1. C4 Si3 Ti1 [R3m, No. 160]: DFT-PBEsol hole mass (harmonic mean over directions) 0.731 m_e, shear modulus (Hill average) 86.21 GPa, Young's modulus (Hill average) 226.8 GPa, elastic constant C11 413.0 GPa, elastic constant C12 113.4 GPa
2. CsMgBeCl5 [P1]: DFT-r2SCAN (remark: doubtful) hole mass (harmonic mean over directions) 4.672 m_e
3. La2 O1 S1 Te1 [Ima2, No. 46]: DFT-r2SCAN calculated band gap 1.14 eV
4. ordered Ga2Te1.5Se1.5 [P1, No. 1], pressure: 4 GPa: DFT-HSE06 calculated band gap 1.89 eV
5. orthorhombic ZnGeN2 [Pna21], +1.5% biaxial strain in the (001) plane: DFT-PBEsol (remark: without LO-TO splitting) top optical phonon 747 cm⁻¹ [observed: unstrained ZnGeN2 (Pna21): highest zone-centre phonon 785.9 cm⁻¹ (single crystal, polarized micro-Raman)]
6. Al5 Ru3 [Pmm2, No. 25]: DFT-HSE06 calculated band gap 0.00 eV
7. K2CdSiS4 [I-42m]: DFT-PBEsol calculated band gap 2.97 eV
8. BaMg2O3 [Immm]: DD-r2SCANH calculated band gap 5.87 eV
9. Y6SnGeC2 [Fm-3m]: DFT-PBEsol energy of formation -0.67 eV per atom
10. F6 N1 O2 Pt1 [Cmmm, No. 65], pressure: 3 GPa: DFT-r2SCAN density of states within about 0.2 eV of the Fermi level 0.511 states/eV per atom, spin polarisation near the Fermi level -93.66 %, largest spin moment on one atom 0.414 μB
11. IrPdSi [F-43m]: DFT-PBEsol (remark: without LO-TO splitting) top optical phonon 366 cm⁻¹
12. Ge1 Te2 Y3 [C2/m, No. 12]: SevenNet-l3i5 (machine-learned potential) volume 28.4 Å³ per atom
13. Cs1 La1 Se1 Te1 [R3m, No. 160]: HSEsol calculated band gap 2.38 eV
14. Ba2SrAu [P4/mmm]: DFT-r2SCAN resistivity at 300 K 37.4 μΩ cm
15. SrCl2 [Pnma]: r2SCAN+D3(BJ) energy of formation -2.91 eV per atom [observed: SrCl2 (cubic, Fm-3m): formation enthalpy -828.9 kJ/mol, or -2.864 eV/atom (298 K)]
16. Ce1 Ga6 Ir2 La1 [Amm2, No. 38], +2% (001) biaxial strain, out-of-plane dimension fixed: MACE-MPA-0 (machine-learned potential) lowest optical phonon at the zone centre (negative if imaginary) 41.09 cm⁻¹
17. Al3 Nb2 Pt1 [Cmmm, No. 65]: PBEsol+DMFT calculated band gap 0.00 eV
18. In2 Mo1 O8 Te1 [Cmmm, No. 65]: MACE-MPA-0 (machine-learned potential) volume 12.9 Å³ per atom
19. Ge1 In2 O6 Zn1 [R-3, No. 148], lattice fixed to that of ZnIn2SiO6: DFT-PBEsol calculated band gap 1.51 eV
20. BaTiF6 [Cmme]: N12-SX calculated band gap 6.07 eV
21. ordered Ba0.875Sr0.125O [P-6m2, No. 187]: DFT-HSE06 (remark: doubtful: it includes the strain energy of another functional's geometry) energy of mixing from BaO and SrO in the P63/mmc structure 10.75 meV/atom
22. CaAuAs [P-6m2]: DFT-HSE06 density of states within about 0.2 eV of the Fermi level 0.174 states/eV per atom, mean Fermi velocity 6.030 10⁵ m/s
23. Heusler Co2MnGa, +2% (111) biaxial strain, out-of-plane dimension fixed: DFT-PBEsol net moment 1.03 μB per atom [observed: unstrained Co2MnGa (L21 full Heusler (Cu2MnAl type), Fm-3m): saturation moment per atom 1.012 μB (magnetometry)]
24. AlGaSbBi [I212121]: DFT-PBEsol shear modulus (Hill average) 25.69 GPa, Young's modulus (Hill average) 65.21 GPa, highest zone-centre vibration of the computed cell 297.3 cm⁻¹, energy of mixing from Ga2SbBi and Al2SbBi in the P-4m2 structure 4.629 meV/atom, Poisson's ratio (Hill average) 0.269, longitudinal speed of sound in a polycrystal 3.729 km/s